Q: What does r2SCAN+rVV10 give for BrCl3MoO in P1, triclinic?
A: The calculated electronic band gap is 1.1 eV.

Q: What does r2SCAN give for Cd2Pb3S3Se2 in Imm2, orthorhombic?
A: The conduction-band effective mass is 0.72 mₑ.

Q: What does HSE06 give for AgAu2Pb in Cmc21?
A: The volume per atom is 21 Å³ per atom.

Task: estimate the r2SCAN+SOC result for Ir3Pb2Sc2 in R3m, rhombohedral (remark: doubtful: it includes the strain energy of another functional's geometry).
Answer: E_form -0.5 eV/atom

Q: What does PBEsol give for CGe5Si4 in Imm2, orthorhombic (at 2.5 gigapascals)?
A: The volume per atom is 19 Å³ per atom.

Q: What does OFR2 give for blue gold (AuIn2) (shear strain of +5.4% between the [001] and [110] directions) (remark: doubtful: the k-mesh, or the interpolation on it, may be too coarse)?
A: The average DOS within approximately ±0.2 eV of the Fermi level is 0.348 states/eV per atom and the mean Fermi speed is 11.08 10⁵ m/s.

Q: What does r2SCAN give for C54 TiGe2 in Fddd (+1% uniaxial strain along [100])?
A: The volume per atom is 16 Å³ per atom.
Measurements on unstrained TiGe2 (Fddd) find a volume of 15.97 Å³/atom (diffraction).

Q: What does r2SCAN+SOC give for LaOs2Zn2C in P4/mmm?
A: The volume per atom is 16 Å³ per atom.

Q: What does r2SCAN give for B19 PtV in Pmma, orthorhombic?
A: The bulk elastic modulus is 261 GPa.

Task: estimate the MACE-MPA-0 (machine-learned potential) result for CoTe in I4/m.
Answer: volume per atom 19 Å³ per atom

Task: estimate the r2SCAN result for Nb2W in P-1, triclinic (at the lattice parameters of WMo2).
Answer: average DOS within approximately ±0.2 eV of the Fermi level 0.821 states/eV per atom

Q: What does MACE-MPA-0+D3(BJ) (machine-learned potential) give for Br2INbO in C2, monoclinic?
A: The bulk elastic modulus is 18 GPa.

Q: What does PET-OMAD-S+D3(BJ) (machine-learned potential) give for C24H28N2O4 in C2/c, monoclinic (at 2 gigapascals)?
A: The volume per atom is 8 Å³ per atom.
As measured, C24H28N2O4 (C2/c) at ambient pressure has a volume of 9.47 Å³/atom (173 K, diffraction).

Q: What does HSE06 give for tetragonal SrSnO3 in I4/mcm (-2.4% uniaxial strain along [110])?
A: The calculated electronic band gap is 3.7 eV.
Experiment gives unstrained SrSnO3 (orthorhombic perovskite, Pnma) a band gap of 4.27 eV (indirect).

Task: estimate the PBEsol result for Ge2HfNi2Si2Zr3 in Cm, monoclinic ((010) plane strained biaxially by -3%) (remark: doubtful: the average over energy may be far from the value at the Fermi level itself, and can even change the other way).
Answer: average DOS within approximately ±0.2 eV of the Fermi level 0.503 states/eV per atom

Task: estimate the rSCAN result for scheelite-type potassium tetraoxotechnetate(VII) in I4_1/a, tetragonal (+1.6% biaxial strain in (001), no Poisson relaxation).
Answer: strain energy 0.855 meV atom⁻¹ and average in-plane stress (tensile positive) 0.848 GPa

Q: What does HSE06+D3(BJ) give for SSe7Sn3V in P3m1, trigonal?
A: The E_form is -0.5 eV/atom.

Task: estimate the r2SCAN+SOC result for AgAlMo3Ru3 in Pmm2, orthorhombic.
Answer: E_form 0.2 eV/atom

Q: What does PET-MAD-S 1.6+D3(BJ) (machine-learned potential) give for NaRbS4Sc2 in P-6m2, hexagonal?
A: The second-order elastic constant C44 is 26.25 GPa, the ν (Hill average) is 0.246, the vL (polycrystal) is 5.657 km/s, the speed of sound (shear waves, polycrystal) is 3.285 km/s and the Debye temperature from elastic constants is 388.1 K.

Task: estimate the PET-MAD-S 1.6 (machine-learned potential) result for CGeSiSn in I2_12_12_1, orthorhombic (uniaxially strained by +2% along [010]).
Answer: strain energy 3.378 meV atom⁻¹ and σ_uniaxial (tensile > 0) 2.966 GPa

Task: estimate the BEEF-vdW result for Cu2NbSn4Zr in Cm, monoclinic.
Answer: average DOS within approximately ±0.4 eV of the Fermi level 0.343 states/eV per atom

Task: estimate the HSE06 result for Co6GeZn in P4/mmm, tetragonal (spin-unpolarized).
Answer: average DOS within approximately ±0.2 eV of the Fermi level 0.318 states/eV per atom and E − E(FM start) 1085 meV per Co atom

Task: estimate the HSE06 result for In2Al2PAs3 in P3m1.
Answer: calculated minimum vertical band gap 1.294 eV

Q: What does PET-OMAD-S (machine-learned potential) give for Al4BAs5 in I-4m2 (remark: without LO-TO splitting)?
A: The top zone-centre optical mode is 564 1/cm.

Task: estimate the HSE06 result for GaMn3 in Pmm2, orthorhombic.
Answer: average DOS within approximately ±0.2 eV of the Fermi level 0.512 states/eV per atom, degree of spin polarisation around EF -49.61 %, Hill shear modulus 36.53 GPa, polycrystalline Young's modulus (Hill) 90.34 GPa, max. atomic spin moment ms 4.227 μB and total-energy difference E − E_P63/mmc 96.15 meV atom⁻¹
In experiments on GaMn3 (I4/mmm), the ordered moment is 3 μB (powder, for Mn, neutron diffraction).

Q: What does PBEsol give for MoRh4 in I4/mmm, tetragonal (remark: doubtful)?
A: The average DOS within approximately ±0.2 eV of the Fermi level is 1.110 states/eV per atom.

Q: What does PBEsol give for Cr2TiNbN4 in P2/m (spins parallel)?
A: The volume per atom is 9 Å³ per atom.

Task: estimate the SOGGA result for FeRuPtAu5 in Pmm2.
Answer: net spin moment 0.5 μB/atom

Q: What does AM05 give for BeCu2SiTe4 in I-42m, tetragonal?
A: The E_form is -0.1 eV/atom.

Q: What does LDA give for Ga2LaMgNi2 in P-3m1, trigonal ((0001) plane strained biaxially by +2.4%)?
A: The average DOS within approximately ±0.2 eV of the Fermi level is 0.634 states/eV per atom and the average in-plane stress (tensile positive) is 4.862 GPa.

Task: estimate the PET-OMat-S (machine-learned potential) result for FeMn4Pd4 in C2/m, monoclinic (remark: not the ground state; without LO-TO splitting).
Answer: top zone-centre optical mode 241 1/cm

Task: estimate the PBEsol result for CSi4Sn3 in Cm, monoclinic (at 1 gigapascals).
Answer: volume per atom 21 Å³ per atom